| compound | space group | system | theory | result | expt. |
|---|---|---|---|---|---|
| monoclinic MnPSe4 | C2/m, #12 | Cl on the Se site (Cl_Se) (next to 1 Mn and 2 P), 1 in 24 | rVV10 | density of states N(E) averaged over approximately E_F ± 0.4 eV 0.374 states/eV per atom; spin polarization near the Fermi level -1.98 %; cell spin magnetic moment 13.44 Bohr magnetons; largest local magnetic moment (spin contribution) 2.658 Bohr magnetons | - |
| Ti2Ir2Co2GaAl | P-4m2 | Mg substituting for Ti (site 1 of 2), 1 in 8 | GGA-PBEsol | density of states N(E) averaged over approximately E_F ± 0.4 eV 0.444 states/eV per atom; spin polarization near the Fermi level 46.41 %; cell spin magnetic moment 6.013 Bohr magnetons; largest local magnetic moment (spin contribution) 0.822 Bohr magnetons | - |
| tetragonal Cu2USi2 | P4/nmm, #129 | - | GGA-PBEsol | density of states N(E) averaged over approximately E_F ± 0.4 eV 1.345 states/eV per atom; spin polarization near the Fermi level 70.76 %; largest local magnetic moment (spin contribution) 1.866 Bohr magnetons | Cu2USi2 (I4/mmm): ordered moment = 2 μB (for U, neutron powder diffraction) |
| monoclinic Sn4CoRuCa2 | Pm, #6 | - | optB88-vdW | density of states N(E) averaged over approximately E_F ± 0.4 eV 0.595 states/eV per atom | - |
| Y2IrPd3Ga4 | P-4m2 | neutral Pd vacancy (4-fold site), 30-atom cell | r²SCAN | density of states N(E) averaged over approximately E_F ± 0.4 eV 0.524 states/eV per atom | - |
| PtCoSe4 | - | atomically thin sheet | GGA-PBEsol | density of states N(E) averaged over approximately E_F ± 0.4 eV 0.794 states/eV per atom | - |
| rock-salt PuP | - | - | GGA-PBEsol | density of states N(E) averaged over approximately E_F ± 0.4 eV 2.851 states/eV per atom; spin polarization near the Fermi level 94.10 %; largest normal-mode wavenumber at the simulation cell's Brillouin-zone center 251.9 1/cm; largest local magnetic moment (spin contribution) 4.503 Bohr magnetons | ordered moment = 0.75 μB (for Pu) |
| tetragonal Pd9MnTi2 | P4/mmm, #123 | - | r²SCAN | density of states N(E) averaged over approximately E_F ± 0.4 eV 0.524 states/eV per atom; spin polarization near the Fermi level 4.10 %; largest local magnetic moment (spin contribution) 4.313 Bohr magnetons | - |
| CaZn4Si3 | P4/mmm | As substituting for Si (5-fold site), 8.33% As | HSE06 | density of states N(E) averaged over approximately E_F ± 0.4 eV 0.139 states/eV per atom | - |
| hexagonal Al10Mn3 | P6_3/mmc, #194 | Ga on the Al site (Ga_Al) (13-fold site), 1 in 20 | N12 | density of states N(E) averaged over approximately E_F ± 0.4 eV 0.547 states/eV per atom; spin polarization near the Fermi level 7.34 %; cell spin magnetic moment 5.37 Bohr magnetons; largest local magnetic moment (spin contribution) 1.102 Bohr magnetons | - |
| Sn6CGe5 | P1 | - | r²SCAN | density of states N(E) averaged over approximately E_F ± 0.4 eV 0.159 states/eV per atom | - |
| triclinic Ga2Cu3Au6 | P-1, #2 | neutral Au vacancy defect (v_Au) (next to 6 Au, 4 Cu and 2 Ga), 33-atom cell | LDA | density of states N(E) averaged over approximately E_F ± 0.4 eV 0.292 states/eV per atom | - |
| tetragonal Au2RhSc | P4/mmm, #123 | W on the Sc site (W_Sc), 1 in 8 | r²SCAN | density of states N(E) averaged over approximately E_F ± 0.4 eV 0.414 states/eV per atom | - |
| tetragonal Cu5ZrSc4 | P4/mmm, #123 | neutral Sc-on-Zr antisite (Sc_Zr), 40-atom cell | r2SCAN+D3(BJ) | density of states N(E) averaged over approximately E_F ± 0.4 eV 0.791 states/eV per atom | - |
| rhombohedral ZrHf6CN6 | R3m, #160 | neutral N vacancy defect (v_N) (site 3 of 6), 56-atom cell | OFR2 | density of states N(E) averaged over approximately E_F ± 0.4 eV 0.295 states/eV per atom | - |
| monoclinic HgSn2PbTe4 | P2/m, #10 | - | SCAN | density of states N(E) averaged over approximately E_F ± 0.4 eV 0.363 states/eV per atom | - |